{"compound": "LiHgAl3Si3O12", "space_group": "P-1, triclinic", "method": "r²SCAN", "shear modulus [GPa]": 62, "Young's modulus [GPa]": 157}
{"compound": "Bi2Te3", "space_group": "P63mc, hexagonal", "experiment": "Bi2Te3 (R-3m): shear modulus = 18 GPa (polycrystal, 300 K, resonant ultrasound), Young's modulus = 32 GPa", "method": "r2SCAN+D4", "shear modulus [GPa]": 15, "Young's modulus [GPa]": 38}
{"compound": "Cu5Si", "space_group": "C2/m", "method": "r²SCAN", "shear modulus [GPa]": 61, "Young's modulus [GPa]": 164}
{"compound": "LuAlF6", "space_group": "R-3, rhombohedral", "method": "r²SCAN", "shear modulus [GPa]": 30, "Young's modulus [GPa]": 52}
{"compound": "Ti3Co4Be7Si", "space_group": "Fm-3m, cubic", "method": "r²SCAN", "shear modulus [GPa]": 112, "Young's modulus [GPa]": 277}
{"compound": "Ni2Sb", "space_group": "P4/nmm, tetragonal", "method": "r²SCAN", "shear modulus [GPa]": 46.7, "Young's modulus [GPa]": 127}
{"compound": "KV15F48", "space_group": "P-1, triclinic", "method": "r2SCAN+U", "shear modulus [GPa]": 32, "Young's modulus [GPa]": 69}
{"compound": "Mn5Si3-type Zr5Si3", "experiment": "Young's modulus = 220 GPa", "method": "r²SCAN", "shear modulus [GPa]": 88, "Young's modulus [GPa]": 217}
{"compound": "ordered Mg0.8Zn0.2Se", "space_group": "R3m, rhombohedral", "method": "r2SCAN+rVV10", "shear modulus [GPa]": 19, "Young's modulus [GPa]": 50}
{"compound": "Cd6Zr7Tc(BO3)14", "space_group": "R-3", "method": "r²SCAN", "shear modulus [GPa]": 57, "Young's modulus [GPa]": 152}
{"compound": "Rh2BiSb", "space_group": "P21/m, monoclinic", "method": "r2SCAN+D4", "shear modulus [GPa]": 52, "Young's modulus [GPa]": 138}
{"compound": "Si20S39", "space_group": "P1", "method": "r2SCAN+rVV10", "shear modulus [GPa]": 23, "Young's modulus [GPa]": 56}
{"compound": "Be3Ge2SiAs6", "space_group": "Fdd2, orthorhombic", "method": "r2SCAN+rVV10", "shear modulus [GPa]": 60, "Young's modulus [GPa]": 145}
{"compound": "Ba4Zn2O", "space_group": "P4/nmm, tetragonal", "method": "r²SCAN", "shear modulus [GPa]": 15, "Young's modulus [GPa]": 37}
{"compound": "Ba4Zn5As4O3", "space_group": "C2221", "method": "r2SCAN+rVV10", "shear modulus [GPa]": 36, "Young's modulus [GPa]": 90}
{"compound": "Hf3TaC4", "space_group": "R-3m, rhombohedral", "method": "r²SCAN", "shear modulus [GPa]": 212, "Young's modulus [GPa]": 504}